* cubic ReO3 [Pm-3m]: r2SCAN meta-GGA atomic volume 13.3 Å3/atom [experiment: volume 13.02 Å³/atom (diffraction)]
* HfTiCu3 [P4mm]: PBEsol+DMFT largest persistent d-electron local moment in the paramagnet 0.355 μB, instantaneous d-shell moment (maximum over sites) 1.692 μB, mass enhancement m*/m 1.234
* tetragonal NdOBiS2 [P4/nmm, tetragonal]: rev-vdW-DF2 DOS within ~0.2 eV of E_F 1.054 states/eV per atom, degree of spin polarisation around E_F 93.54 %, highest spin magnetic moment among all atomic sites 2.821 μB
* monoclinic PdPbS2Te [C2/m, monoclinic]: r2SCAN+rVV10 hole effective mass m_h* harmonically averaged over directions 0.974 m_0
* trigonal BaMnOsO6 [P312, trigonal]: SevenNet-0 (machine-learned potential) atomic volume 15.2 Å3/atom
* hexagonal SnMo3S2Se6 [P-6m2, hexagonal]: HSEsol theoretical band gap 0.00 eV
* trigonal Hf3TiC2S2 [P3m1, trigonal]: PET-MAD-S 1.6 (machine-learned potential) atomic volume 14.3 Å3/atom
* cubic VPd3 [Pm-3m, cubic], (001) in-plane biaxial strain of +0.5%: r2SCAN meta-GGA net magnetization 0.35 μB/atom
* orthorhombic BaPbSn2O6 [Amm2, orthorhombic], (001) in-plane biaxial strain of +0.5%: r2SCAN meta-GGA longest Ba bond length in the first coordination shell 3.107 angstrom, ε_zz (z normal to the (001) plane) -0.398 %
* cubic Cs2InBiBr6 [Fm-3m, cubic], +2% (001) biaxial strain, out-of-plane dimension fixed: HSE06 hybrid DFT effective mass of electrons 0.23 m_0
* trigonal Ac2SeTeBr2 [P-3m1, trigonal]: DFT (PBEsol) (remark: doubtful: the cell is unstable against strain in DFT) stiffness matrix element C11 69.89 GPa, stiffness matrix element C12 95.44 GPa, stiffness matrix element C13 22.51 GPa, stiffness matrix element C33 61.83 GPa, stiffness matrix element C44 14.42 GPa
* trigonal Ba2CoZnO2S2 [P3m1, trigonal], (0001) in-plane biaxial strain of +3.6%: v2-sregTM highest spin magnetic moment among all atomic sites 2.468 μB